Calculated properties

BaZnOTe (P63mc) by HSEsol -> calculated electronic band gap 2.98 eV
Na3CuSeCl2 (P63/mmc) by HSE -> calculated electronic band gap 1.76 eV
InAlSe2 (P-6m2) by HSE -> calculated electronic band gap 1.98 eV
vacancy-ordered double perovskite cesium zirconium bromide by r²SCAN -> calculated electronic band gap 3.17 eV [observed: Cs2ZrBr6 (Fm-3m): optical gap 3.76 eV (nanostructure, UV-visible absorption onset)]
ThIrSb (F-43m) by GGA-PBE -> calculated electronic band gap 0.21 eV
BaBiO2I (C2/m) by HSE -> calculated electronic band gap 4.20 eV
cesium telluride (P-62m) by HSE -> calculated electronic band gap 2.31 eV [observed: Cs2Te (Pnma): band gap 3.3 eV]
ReO3-type scandium fluoride by DD-RSH-CAM -> calculated electronic band gap 14.09 eV
Gd6CoBi2 (P-62m) by r²SCAN -> calculated electronic band gap 0.00 eV
CZTSe (I-42m) by HSE -> calculated electronic band gap 0.64 eV [observed: Cu2ZnSnSe4 (tetragonal, I-4): band gap 1.0 eV]
strontium azide (I422) by r²SCAN -> calculated electronic band gap 4.37 eV
EuPdAs (P63/mmc) by r²SCAN -> calculated electronic band gap 0.00 eV
SbO2 (P2/c) by r²SCAN+D3 -> calculated electronic band gap 1.11 eV [observed: SbO2 (Pna21): band gap 3.26 eV (powder, UV-vis absorption at room temperature)]
Na(ClO4)Ne4 (F-43m) by PBE0 -> calculated electronic band gap 8.37 eV
TlAuS2 (Cmcm) by r²SCAN -> calculated electronic band gap 0.39 eV
jadeite-type NaAlGe2O6 by HSE -> calculated electronic band gap 5.37 eV
LiSbO2 (C2/c) by DD-r²SCANH with spin-orbit coupling -> calculated electronic band gap 3.80 eV
SrAl2S4 (I-4) by HSEsol -> calculated electronic band gap 4.95 eV
ScMn4Be8 (I4/mmm) by r²SCAN -> calculated electronic band gap 0.00 eV
BePO3F (P2221) by HSE -> calculated electronic band gap 8.52 eV
K2RuF6 (C2/m) by HSE -> calculated electronic band gap 2.54 eV
CoSiTe (P21/c) by HSE -> calculated electronic band gap 0.92 eV
MgGe(BO3)2 (P-31c), start: r²SCAN by GW (G0W0 from r²SCAN) -> calculated electronic band gap 7.16 eV
Ca6Rh (P-3m1) by r²SCAN+rVV10 -> calculated electronic band gap 0.00 eV
Rb2CuAuI6 (C2/m) by HSE -> calculated electronic band gap 1.06 eV
LaPt2O4 (I41/a) by r²SCAN -> calculated electronic band gap 0.00 eV
Cs2MnO3 (Cmcm) by r²SCAN+U -> calculated electronic band gap 0.78 eV
K4PbO4 (P-1) by GGA-PBE -> calculated electronic band gap 1.66 eV
MnHfO3 (R3c) by HSE -> calculated electronic band gap 4.61 eV
NaH2BS3O12 (P1) by DD-r²SCANH -> calculated electronic band gap 11.17 eV
RbAg3Te2 (C2/m) by HSE -> calculated electronic band gap 0.96 eV
CsInBr4 (Cmc21) by HSE -> calculated electronic band gap 3.08 eV